Calculated properties

Compound & Space group & Functional & Result & experiment \\
\hline
orthorhombic BeCN$_{2}$ & Fmm2 & r2SCAN & ε$_{inf}$ 3.04; lowest zone-centre optical mode frequency 142 cm⁻¹; highest optical phonon frequency for q → 0 including the nonanalytic term 2404 cm⁻¹ & - \\
tetragonal LuGaF$_{6}$ & P4$_{2}$/mcm & r2SCAN & ε$_{inf}$ 2.44; lowest zone-centre optical mode frequency 15 cm⁻¹; highest optical phonon frequency for q → 0 including the nonanalytic term 638 cm⁻¹ & - \\
monoclinic BiCuO$_{2}$ & P2$_{1}$/m & r2SCAN & ε$_{inf}$ 6.44; lowest zone-centre optical mode frequency 58 cm⁻¹; highest optical phonon frequency for q → 0 including the nonanalytic term 682 cm⁻¹; mean wavenumber of the polar vibrational modes 99 cm⁻¹ & - \\
AcBiSb2O8 & C2 & r2SCAN & ε$_{inf}$ 4.38; lowest zone-centre optical mode frequency 73 cm⁻¹; highest optical phonon frequency for q → 0 including the nonanalytic term 712 cm⁻¹; mean wavenumber of the polar vibrational modes 150 cm⁻¹ & - \\
Li2O & Fm-3m & r2SCAN & ε$_{inf}$ 2.74; lowest optical phonon frequency 459 cm⁻¹; highest optical phonon frequency for q → 0 including the nonanalytic term 734 cm⁻¹; dielectric factor 1/ε∞ − 1/ε0 in the Fröhlich coupling 0.222 & electronic permittivity 2.68 (infrared reflectivity) \\
orthorhombic K$_{11}$Na$_{10}$Cl$_{21}$ & Imm2 & r2SCAN & ε$_{inf}$ 2.35 & - \\
cubic Ca$_{3}$Tb$_{2}$Si$_{3}$O$_{12}$ & Ia-3d & r2SCAN & ε$_{inf}$ 3.22; lowest optical phonon frequency 56 cm⁻¹; highest optical phonon frequency for q → 0 including the nonanalytic term 977 cm⁻¹; Reststrahlen band width (Re ε < 0) within 770–1250 cm⁻¹ 124 cm⁻¹ & - \\
tetragonal NaICl$_{4}$ & I4/mcm & r2SCAN & ε$_{inf}$ 4.10 & - \\
orthorhombic Ba$_{3}$Br$_{5}$F & Amm2 & r2SCAN & ε$_{inf}$ 3.44 & - \\
rhombohedral BiBO$_{3}$ & R-3c & HSE06 & ε$_{inf}$ 4.32; lowest zone-centre optical mode frequency -120 cm⁻¹; highest optical phonon frequency for q → 0 including the nonanalytic term 1336 cm⁻¹ & - \\
tetragonal KVWO$_{6}$ & P4$_{1}$ & r2SCAN & ε$_{inf}$ 4.48; lowest optical phonon frequency 21 cm⁻¹; highest optical phonon frequency for q → 0 including the nonanalytic term 979 cm⁻¹; Reststrahlen band width (Re ε < 0) within 770–1250 cm⁻¹ 57 cm⁻¹ & - \\
rhombohedral Pb$_{3}$Ta$_{4}$O$_{13}$ & R3m & HSE06 & ε$_{inf}$ 4.85; lowest zone-centre optical mode frequency 30 cm⁻¹; highest optical phonon frequency for q → 0 including the nonanalytic term 905 cm⁻¹ & - \\